According to SevenNet-l3i5 (machine-learned potential), cubic Ni2MnO4 [Fd-3m] (remark: not the ground state) has a modulus of rigidity (Hill average) of 43.37 GPa, a Young's modulus E in the Hill approximation of 118.7 GPa, a C11 of 194.5 GPa, a C12 of 127.3 GPa, a C44 of 51.46 GPa and a Poisson's ratio (Hill) of 0.368. According to MACE-MPA-0 (machine-learned potential), tetragonal FeO [P42/mmc] (remark: not the ground state) has a volume of 13.3 Å³/atom. Measurements on FeO (R-3m) find a volume of 10.04 Å³/atom (12 K, diffraction). According to PET-MAD-S 1.6 (machine-learned potential), YIn2N3 [P-3m1] has a formation energy per atom of -0.65 eV per atom. According to GGA-PBEsol, orthorhombic NbBiNaKO6 [Pmmm] has a frequency of the lowest Γ-point optical mode (negative values denote imaginary frequencies) of -206.8 cm^-1. At the GGA-PBE level, rhombohedral ordered In0.5Al0.5N [R-3m] (on the lattice of ScAlN2) shows a static dielectric constant of 23.2. At the RPBE level, B2 RbCl (+1.2% biaxial strain in the (110) plane) shows a strain energy per atom of 0.657 meV atom⁻¹ and an average in-plane stress (tensile positive) of 0.222 GPa. According to PBE+U, monoclinic FeRb2As2O7 [Cc] has a magnetic moment per atom of 0.00 μ_B/atom. According to GGA-PBEsol, orthorhombic NiMnF4 [Cmmm] has a largest single-site spin moment (m_max) of 4.423 Bohr magnetons. At the GGA-PBEsol level, cubic CoFe7 [Im-3m] (-1% biaxial strain in the (001) plane) shows a magnetic moment per atom of 2.19 μ_B/atom. According to SevenNet-l3i5 (machine-learned potential), GaBiO4 [P3121] has a C44 of 5.85 GPa, a Poisson's ratio (Hill) of 0.375, a longitudinal sound speed in the polycrystalline material of 2.001 km s⁻¹, a polycrystalline transverse sound velocity of 0.896 km s⁻¹ and a Debye temperature (elastic) of 116.8 K. At the GGA-PBEsol level, hexagonal CoSi [P63/mmc] shows a formation energy per atom of -0.46 eV per atom. As measured, CoSi (FeSi type, P213) has a formation enthalpy of -24 kcal/mol. At the GGA-PBE level, trigonal Sn2AgPt [P-3m1] (on the lattice of PtCuSn2) shows an average nearest-neighbor distance ⟨d_NN⟩ of 2.679 angstrom and an average nearest-neighbor distance at the 8-coordinate Ag site of 2.772 angstrom. According to HSE03, trigonal ordered InTe0.25Se0.25S0.5 [P3m1] (-3% biaxial strain in the (0001) plane) has a theoretical direct gap E_g,dir of 0.594 eV. At the SevenNet-l3i5 (machine-learned potential) level, trigonal ordered CdS0.75Se0.25 [P3m1] shows a formation energy per atom of -0.63 eV per atom. At the GGA-PBE level, rhombohedral B2NP [R3m] shows an a of 2.914 angstrom, a cell length c of 14.47 angstrom, a density of 3.118 g/cm3, an average nearest-neighbor distance ⟨d_NN⟩ of 1.694 angstrom, a minimum distance from N to its nearest neighbors of 1.584 angstrom and a maximum distance from N to its first-shell neighbors of 1.754 angstrom. At the r²SCAN level, orthorhombic VTi2TaO8 [Pmmm] shows a volume of 10.8 Å³/atom.